{"compound": "hexagonal Ga3CoTi2 (10-10) surface", "space_group": "No. 194", "system": "13.0 Å film", "method": "HSE", "calculated bandgap [eV]": 0.00}
{"compound": "Y5Ni2As", "space_group": "Fmmm", "system": "neutral Y vacancy (3-fold site), 32-atom cell", "method": "HSEsol", "DOS within ~0.4 eV of EF [states/eV per atom]": 0.622}
{"compound": "monoclinic Pd3ZrGe3Si", "space_group": "No. 6", "system": "neutral zirconium vacancy, 32-atom cell", "method": "r²SCAN+SOC", "DOS within ~0.4 eV of EF [states/eV per atom]": 0.442}
{"compound": "Ni3Cu2Ga", "space_group": "Cmmm", "system": "(010) surface, 10.9 Å film", "method": "HSE", "DOS within ~0.2 eV of EF [states/eV per atom]": 0.265}
{"compound": "orthorhombic Y3Si (010) surface", "space_group": "No. 62", "system": "13.6 Å film", "method": "mBEEF", "remark": "doubtful: it includes the strain energy of another functional's geometry", "γ_surf [J m-2]": 1.08}
{"compound": "monoclinic Ga6InP3As4", "space_group": "No. 8", "system": "substitutional aluminum on the gallium site (site 1 of 6), 1 in 18", "method": "HSE", "calculated width of the largest electronic gap close to EF [eV]": 1.470, "calculated HOMO-LUMO gap [eV]": 1.470}
{"compound": "W3VS6Se2", "space_group": "Imm2", "system": "P substituting for S (next to 3 W), 1 in 12", "method": "rVV10", "substitution energy [eV]": 1.86}
{"compound": "trigonal InAgP2Se6", "space_group": "No. 163", "system": "2D sheet, 4 layers", "method": "HISS", "CBM effective mass [m_0]": 0.20}
{"compound": "ZrSn2Se6", "space_group": "R-3", "system": "sheet, 2 layers", "method": "r²SCAN+D3(BJ)", "IP [eV]": 6.39}
{"compound": "trigonal Sn2Ti6O (0001) surface", "space_group": "No. 164", "system": "4.7 Å film", "method": "HSE", "remark": "doubtful", "work function Φ [eV]": 4.64}
{"compound": "tetragonal AlAuTa2", "space_group": "No. 99", "method": "HSEsol", "DOS within ~0.2 eV of EF [states/eV per atom]": 0.382, "⟨vF⟩ [10⁵ m/s]": 5.237}
{"compound": "trigonal HfTe2", "space_group": "No. 164", "system": "neutral hafnium vacancy, under -2.4% of biaxial strain in the (0001) plane, 27-atom cell", "method": "r²SCAN+rVV10", "remark": "doubtful", "DOS within ~0.4 eV of EF [states/eV per atom]": 0.360}
{"compound": "orthorhombic CuAuBa2 (110) surface", "space_group": "No. 38", "system": "9.7 Å film", "method": "BLYP", "remark": "doubtful: it includes the strain energy of another functional's geometry", "γ_surf [J m-2]": 0.50}
{"compound": "Mg5Pt6Al", "space_group": "Immm", "system": "(001) surface, 6.2 Å film", "method": "r²SCAN", "γ_surf [J m-2]": 1.50}
{"compound": "hexagonal PbMgSSe (11-20) surface", "space_group": "No. 187", "system": "4.0 Å film", "method": "SCAN", "remark": "doubtful: it includes the strain energy of another functional's geometry", "γ_surf [J m-2]": 0.21}
{"compound": "cubic BiHgBaNa (110) surface", "space_group": "No. 216", "system": "11.3 Å film", "method": "r²SCAN+SOC", "conduction band minimum below the vacuum level [eV]": 2.53}
{"compound": "orthorhombic Bi2Pt2HfMg", "space_group": "No. 43", "system": "substitutional zirconium on the hafnium site, 1 in 4", "method": "PET-MAD-S 1.6 (machine-learned potential)", "substitution energy [eV]": -0.21}
{"compound": "monoclinic Ba2CN2Br2 (010) surface", "space_group": "No. 12", "system": "4.6 Å film", "method": "PET-OMat-S (machine-learned potential)", "γ_surf [J m-2]": 0.25}
{"compound": "SnLaBiPbO6", "space_group": "R3", "method": "rMS-RPBEl", "remark": "doubtful: it includes the strain energy of another functional's geometry", "ΔHf [eV/atom]": -1.64}
{"compound": "wolframite-type ScNbO4", "space_group": "P2/c", "method": "HISS", "calculated width of the largest electronic gap close to EF [eV]": 6.094, "calculated HOMO-LUMO gap [eV]": 6.094, "lab value": "band gap = 4.8 eV (monoclinic wolframite-type, powder, UV-vis diffuse reflectance)"}
{"compound": "trigonal Ga4Zr8CN3", "space_group": "No. 164", "method": "TASK", "DOS within ~0.4 eV of EF [states/eV per atom]": 0.307}
{"compound": "hexagonal Co7Rh", "space_group": "No. 187", "system": "substitutional iridium on the cobalt site (site 1 of 3), 1 in 21", "method": "r²SCAN", "DOS within ~0.4 eV of EF [states/eV per atom]": 0.819, "DOS spin polarization near EF [%]": -61.41, "M_tot per cell [μ_B]": 39.27, "largest local spin magnetic moment μ_spin [μ_B]": 1.887}
{"compound": "hexagonal Ir3ZrB4", "space_group": "No. 176", "system": "substitutional carbon on the boron site (6-fold site), 1 in 16", "method": "r²SCAN+D3(BJ)", "substitution energy [eV]": 2.61}
{"compound": "tetragonal HgCdMg2Te4", "space_group": "No. 82", "system": "substitutional antimony on the tellurium site, 1 in 16", "method": "WC", "calculated width of the largest electronic gap close to EF [eV]": 0.892, "calculated HOMO-LUMO gap [eV]": 0.000}